{"formula": "BiIrLiAsO6", "sg": "#146", "xc": "DFT-PBEsol", "electron band mass [mₑ]": 1.05}
{"formula": "S", "sg": "#154", "case": "uniaxial [0001] strain of +1.5%", "xc": "r²SCAN+D3(BJ)", "volume per atom [Å³ per atom]": 24.2, "experiment": "unstrained S (Fddd): volume 25.52 Å³/atom (diffraction)"}
{"formula": "K2SICl3Br2", "sg": "#42", "xc": "r²SCAN+SOC", "remark": "doubtful: it includes the strain energy of another functional's geometry", "heat of formation [eV/atom]": -1.03}
{"formula": "TiRh3", "sg": "Pm-3m", "case": "-1.5% uniaxial strain along [111]", "xc": "HSE03", "average DOS within approximately ±0.2 eV of the Fermi level [states/eV per atom]": 0.646, "⟨vF⟩ [10⁵ m/s]": 5.293, "strain energy [meV per atom]": 4.460, "axial stress under uniaxial loading (tensile positive) [GPa]": -7.020}
{"formula": "Pd-Ni-Au-In compound PdNiAuIn", "sg": "#47", "case": "(001) biaxial strain, ε = -2%", "xc": "DFT-HSE06", "remark": "doubtful", "⟨vF⟩ [10⁵ m/s]": 6.881}
{"formula": "ordered Sr0.5Ca0.5Co2Ge2", "sg": "#65", "xc": "HSEsol", "volume per atom [Å³ per atom]": 16.0}
{"formula": "Ba-Pt-Ga compound BaPtGa", "sg": "#194", "case": "lattice parameters set to SrPtGa values", "xc": "PBEsol+SOC", "average DOS within approximately ±0.2 eV of the Fermi level [states/eV per atom]": 0.638}
{"formula": "α-Ti3Au", "sg": "#221", "xc": "DFT-r2SCAN", "volume per atom [Å³ per atom]": 16.7, "experiment": "volume 17.83 Å³/atom (diffraction)"}